{"compound": "monoclinic SrCaCdS3", "space_group": "C2/c, No. 15", "method": "PBEsol", "bulk modulus [GPa]": 62}
{"compound": "VS2IBr", "space_group": "P-1", "method": "rVV10", "lowest optical phonon at the zone centre (negative if imaginary) [cm⁻¹]": 62.90}
{"compound": "AuNiP", "space_group": "P4/nmm", "method": "PET-OMat-S (machine-learned potential)", "remark": "doubtful: the cell is unstable against strain in DFT", "elastic constant C11 [GPa]": 135.9, "elastic constant C12 [GPa]": 90.17, "elastic constant C13 [GPa]": 99.03, "elastic constant C33 [GPa]": 178.7, "elastic constant C44 [GPa]": -52.56}
{"compound": "tetragonal Cs2GeCl5Br", "space_group": "I4mm, No. 107", "system": "ε_[110] = +1.6%, uniaxial", "method": "vdW-DF2", "volume [Å³ per atom]": 33}
{"compound": "tetragonal MgGeN2", "space_group": "I-42d, No. 122", "method": "B3PW91", "computed smallest direct gap [eV]": 4.306, "measured": "MgGeN2 (Pna21): band gap = 4.28 eV (film, optical transmittance)"}
{"compound": "tetragonal YVO4", "space_group": "I41/amd, No. 141", "method": "CAM-B3LYP", "computed band gap [eV]": 7.6, "measured": "band gap = 3.7 eV (host lattice of activated phosphor)"}
{"compound": "monoclinic Au3Ag2", "space_group": "C2/m, No. 12", "method": "PBEsol", "bulk modulus [GPa]": 151}
{"compound": "hexagonal WMoSi2", "space_group": "P-6m2, No. 187", "method": "PBEsol", "energy of formation [eV per atom]": -0.2}
{"compound": "PtSnO", "space_group": "P3m1", "method": "LDA", "lowest optical phonon at the zone centre (negative if imaginary) [cm⁻¹]": 120.6}
{"compound": "tetragonal MgIn2GeN4", "space_group": "I-42m, No. 121", "system": "(100) biaxial strain, ε∥ = -1.5%, ε⊥ = 0", "method": "RS-DDH", "computed smallest direct gap [eV]": 2.243}
{"compound": "tetragonal Al4P2BiSb", "space_group": "P-4m2, No. 115", "method": "PBEsol", "energy of formation [eV per atom]": -0.2}
{"compound": "tetragonal CuNi2AuN", "space_group": "P4/mmm, No. 123", "method": "HSE06", "volume [Å³ per atom]": 11}
{"compound": "tetragonal RuCuAl", "space_group": "P4/nmm, No. 129", "method": "HSE06", "energy of formation [eV per atom]": -0.3}
{"compound": "rhombohedral Sr2STe", "space_group": "R3m, No. 160", "method": "r2SCAN", "computed smallest direct gap [eV]": 2.590}
{"compound": "rhombohedral La6MoO12", "space_group": "R-3, No. 148", "system": "-0.75% equibiaxial strain in (10-10)", "method": "PBEsol", "energy relative to the unstrained cell [meV/atom]": 1.141, "mean in-plane stress, positive in tension [GPa]": -1.577}
{"compound": "rhombohedral Cd4Zn3Se7", "space_group": "R3m, No. 160", "method": "PBEsol", "energy of formation [eV per atom]": -0.6}
{"compound": "orthorhombic SrHfSi2O7", "space_group": "Cmcm, No. 63", "method": "PBEsol", "remark": "without LO-TO splitting", "top optical phonon [cm⁻¹]": 1200}
{"compound": "Zr5C2N3", "space_group": "P-6m2", "method": "WC", "energy of formation [eV per atom]": -1.2}
{"compound": "tetragonal Ti2WPd", "space_group": "P4/mmm, No. 123", "method": "N12", "energy of formation [eV per atom]": -0.3}
{"compound": "AlB4N5", "space_group": "R3m", "system": "at 15 GPa", "method": "GFN1-xTB (tight binding)", "volume [Å³ per atom]": 7}
{"compound": "CuSi2P3", "space_group": "Imm2", "method": "PBEsol", "lowest optical phonon at the zone centre (negative if imaginary) [cm⁻¹]": 85.46, "mean lattice thermal conductivity at 300 K [W/(m K)]": 27.74, "mean lattice thermal conductivity at 300 K with a single isotope of each element [W/(m K)]": 28.15}
{"compound": "tetragonal Ta2VRh", "space_group": "P4/mmm, No. 123", "method": "optPBE-vdW", "remark": "without LO-TO splitting", "top optical phonon [cm⁻¹]": 274}
{"compound": "tetragonal ScTi2Ga4", "space_group": "I4/mmm, No. 139", "method": "SCAN", "remark": "doubtful: the average over energy may be far from the value at the Fermi level itself, and can even change the other way", "density of states within about 0.2 eV of the Fermi level [states/eV per atom]": 0.724}
{"compound": "orthorhombic TiPt2", "space_group": "Cmcm, No. 63", "method": "MACE-MPA-0 (machine-learned potential)", "remark": "without LO-TO splitting", "top optical phonon [cm⁻¹]": 242}